{"compound": "CoRuV2Ge2", "space_group": "Pmn21", "system": "(100) slab, 7.6 Å slab", "method": "DFT-PBEsol", "surface formation energy [J/m^2]": 2.0}
{"compound": "monoclinic zirconium(IV) oxide", "space_group": "P21/c", "system": "(010) slab, 10.4 Å slab", "method": "DFT-HSE06", "remark": "doubtful: the cell's symmetry or starting geometry may have kept it from a lower structure", "electron affinity [eV]": 1.4, "experimental value": "ZrO2 (phase not stated): electron affinity = 2.4 eV"}
{"compound": "NbB", "system": "(001) film, about 8 Å thick, with V for the outermost Nb", "method": "DFT-PBE", "mean nearest-neighbour (NN) spacing [Å]": 2.033, "z_max − z_min of the atomic positions [Å]": 6.059, "dNN between a substituted site and the rest of the film [Å]": 2.224}
{"compound": "CuAgI2", "space_group": "P3m1", "method": "DFT-r2SCAN", "calculated band gap Eg [eV]": 1.5}
{"compound": "Ge7SnSi2", "space_group": "Imm2", "method": "PW91", "remark": "doubtful: it includes the strain energy of another functional's geometry", "E_form [eV atom⁻¹]": 0.1}
{"compound": "Mo2SeTe3", "space_group": "P-3m1", "system": "neutral vacant Te site (VTe) (site 2 of 3), simulation box of 36 atoms", "method": "DFT-PBE", "calculated HOMO-LUMO gap [eV]": 0.020}
{"compound": "cadmium(II) telluride", "system": "film with its surfaces parallel to the (110) planes, ≈12 Å thick, Te → Se substitution at the outermost Te sites", "method": "DFT-PBE", "electron affinity [eV]": 4.4}
{"compound": "As2SeS2", "space_group": "Cm", "method": "r2SCAN+rVV10", "frequency of the highest optical mode at Γ in the computed cell [cm⁻¹]": 340.0, "ΔH_mix relative to As2Se3 (C2/m) and As2S3 (C2/m) [meV/atom]": 10.47}
{"compound": "AlGaZnO4", "space_group": "Imma", "system": "substitutional Ag impurity at the Zn site (AgZn), 1/4 substitution", "method": "BLYP+D3(BJ)", "calculated largest energy gap near the Fermi level [eV]": 2.385, "calculated HOMO-LUMO gap [eV]": 0.000}
{"compound": "TaGaBa2O6", "space_group": "P4/mmm", "system": "neutral H interstitial (H_i), 30-atom supercell, referenced to the pure elements", "method": "DFT-PBE", "remark": "doubtful: it includes the strain energy of another functional's geometry", "defect formation enthalpy ΔHf [eV]": 1.4}
{"compound": "zincblende boron monophosphide", "system": "(110) slab, 16.1 Å slab", "method": "r2SCAN+rVV10", "ionisation energy [eV]": 5.7}
{"compound": "Zr2As3Se", "space_group": "P4mm", "system": "Cl substituting for Se, 1 in 4", "method": "r2SCAN+rVV10", "remark": "doubtful: it includes the strain energy of another functional's geometry", "substitution energy [eV]": 0.3}
{"compound": "Mg2Cs2Br3I3", "space_group": "P-6m2", "system": "neutral vacant Cs site (VCs) (site 1 of 2), 30-atom supercell, referenced to the pure elements", "method": "PBE+D3", "defect formation enthalpy ΔHf [eV]": 5.4}
{"compound": "InSc3N4", "space_group": "Cmmm", "method": "DFT-PBE", "calculated largest energy gap near the Fermi level [eV]": 0.805, "calculated HOMO-LUMO gap [eV]": 0.805}
{"compound": "WSeTe", "space_group": "P-6m2", "system": "neutral Se self-interstitial (Se_i), 24-atom supercell, referenced to the pure elements", "method": "PET-OMat-S (machine-learned potential)", "remark": "doubtful: it includes the strain energy of another functional's geometry", "defect formation enthalpy ΔHf [eV]": 3.3}
{"compound": "W4S5Se3", "space_group": "Cm", "system": "neutral W vacancy (site 1 of 4), 24-atom cell", "method": "rVV10", "calculated HOMO-LUMO gap [eV]": 0.057}
{"compound": "NiPdPtFe3", "space_group": "Amm2", "method": "EAM (force field)", "remark": "without LO-TO splitting", "highest phonon wavenumber at q = 0 (without LO–TO splitting) [cm⁻¹]": 260}
{"compound": "RuB2-type osmium diboride", "system": "(100) slab, 4.3 Å slab", "method": "DFT-PBEsol", "work function [eV]": 5.1}
{"compound": "NbTl3S2Se2", "space_group": "Fmm2", "system": "ε_biaxial = -2.4%, strain plane (001) in the ordered-cell basis", "method": "DFT-PBEsol", "cell parameter a [Å]": 10.21, "b lattice parameter [Å]": 10.97, "c lattice constant [Å]": 7.845}
{"compound": "rocksalt yttrium monoantimonide", "system": "(001) slab, 12.2 Å slab", "method": "DFT-PBEsol", "mean nearest-neighbour (NN) spacing [Å]": 3.020, "geometric slab thickness excluding atomic radii [Å]": 9.431, "minimum distance between any two atoms [Å]": 2.978}
{"compound": "hexagonal zinc telluride", "space_group": "P63mc", "system": "(11-20) slab, 6.5 Å slab", "method": "HSE06@PBE", "calculated band gap Eg [eV]": 2.8, "experimental value": "ZnTe (P63mc): optical gap = 3.13 eV (nanostructure, 1.5 nm, (11-20) face, UV-Vis absorption)"}
{"compound": "mercury(II) sulfide", "system": "film with its surfaces parallel to the (110) planes, film thickness ~12 Å", "method": "HSE06@PBE", "calculated band gap Eg [eV]": 1.1}
{"compound": "Sb2Se3", "space_group": "Pnma", "system": "sheet, 2 layers", "method": "HSE06@PBE", "ionisation energy [eV]": 5.2, "experimental value": "Sb2Se3 (orthorhombic, Pbnm setting, Pnma): ionisation energy = 5.13 eV ((100) face, XPS valence band edge and secondary electron cut-off)"}
{"compound": "boron nitride", "space_group": "P-6m2", "system": "2D sheet, 2-layer-thick film", "method": "r2SCAN+rVV10", "remark": "doubtful", "electron affinity [eV]": 1.0, "experimental value": "BN (cubic, F-43m): electron affinity = -0.3 eV"}